{"compound": "Ti3AuN", "space_group": "Pm-3m", "method": "DFT (LDA)", "V/N [A^3/atom]": 13.4}
{"compound": "Ta3N5", "space_group": "Cmcm", "experiment": "volume = 12.73 Å³/atom (diffraction)", "method": "DFT-r2SCAN", "V/N [A^3/atom]": 12.8}
{"compound": "TiVSi", "space_group": "P4/nmm", "system": "+1% uniaxial deformation along [100]", "method": "DFT-r2SCAN", "V/N [A^3/atom]": 14.4}
{"compound": "CsRbO2Cl", "space_group": "Cm", "method": "DFT-HSE06", "V/N [A^3/atom]": 30.0}
{"compound": "LaCo2B2", "space_group": "I4/mmm", "system": "-2% (001) biaxial strain", "method": "MACE-MPA-0 (machine-learned potential)", "V/N [A^3/atom]": 12.9}
{"compound": "paramontroseite VO2", "system": "-1.2% (010) biaxial strain", "experiment": "unstrained VO2 (Pnma): volume = 11.21 Å³/atom (diffraction)", "method": "HSE12s", "V/N [A^3/atom]": 10.4}
{"compound": "PdCuPO", "space_group": "P4/nmm", "method": "DFT-PBEsol", "V/N [A^3/atom]": 15.2}
{"compound": "BaCu2O2", "space_group": "I4_1/amd", "experiment": "volume = 16.48 Å³/atom (diffraction)", "method": "PET-OMat-S (machine-learned potential)", "V/N [A^3/atom]": 17.0}
{"compound": "Na3LaO3", "space_group": "Pm-3m", "method": "DFT-r2SCAN", "V/N [A^3/atom]": 16.4}
{"compound": "MgHgTeSe", "space_group": "Cm", "method": "DFT-r2SCAN", "V/N [A^3/atom]": 30.9}
{"compound": "L12 Pt3Al", "method": "mBEEF", "V/N [A^3/atom]": 14.1}
{"compound": "K2Mg2Si2O7", "space_group": "P-31m", "method": "DFT-HSE06", "V/N [A^3/atom]": 11.4}